Calculated properties

Sc12Co6Pt (Im-3, #204) by r2SCAN -> magnetisation 0.011 T, spin polarisation at Fermi level 37 %
BaS2 (C2/c, #15) by GW (G0W0@r2SCAN) -> calculated least direct gap 3.54 eV, quasiparticle weight at valence top 0.77, quasiparticle weight at conduction bottom 0.78, calculated band gap with spin-orbit coupling 3.51 eV, calculated least direct gap with spin-orbit coupling 3.54 eV [experiment: BaS2 (C2/c): band gap = 2.72 eV (nanostructure, diffuse reflectance)]
AcAl2CrO6 (C2/c) by r2SCAN+U -> mean electron mass 3.00 electron masses
Gd(IO3)3 (P21/c, #14) by r2SCAN -> mean Bader charge (Gd) 2.30 e, mean Bader charge (I) 2.73 e, mean Bader charge (O) -1.16 e
CaCu3Mn2Ru2O12 (C2/m, #12) by r2SCAN+U -> energy of formation -1.56 eV per atom
GdScO3 (Imma) by r2SCAN -> bulk modulus 167 GPa
TaNiP (P21/m, #11) by r2SCAN -> reflectance (450 nm) 50 %, reflectance (550 nm) 48 %, reflectance (633 nm) 48 %, reflectance (650 nm) 48 %
Y3Co2Ni (P4/mmm, #123) by r2SCAN -> interband ε2 (0.5 eV) 19, interband ε2 (0.75 eV) 16, interband ε2 (1 eV) 14, interband ε2 (1.25 eV) 19, interband ε2 (1.5 eV) 19, interband ε2 (2 eV) 17
ZrCoB4 (Pbam) by r2SCAN -> elastic constant (C11) 574 GPa, elastic constant (C12) 139 GPa, elastic constant (C13) 122 GPa, elastic constant (C22) 586 GPa, elastic constant (C23) 117 GPa, elastic constant (C33) 469 GPa
BaCaPb (Pnma, #62) by r2SCAN -> elastic constant (C44) 24.5 GPa, elastic constant (C55) 16.8 GPa, elastic constant (C66) 23.1 GPa
Zn11GaSn (C2/m) by r2SCAN -> mean Bader charge (Zn) -0.01 e, mean Bader charge (Ga) -0.18 e, mean Bader charge (Sn) 0.32 e
C2H12F5N6Sb (C2/m, #12) by r2SCAN+rVV10 -> calculated least direct gap with spin-orbit coupling 5.48 eV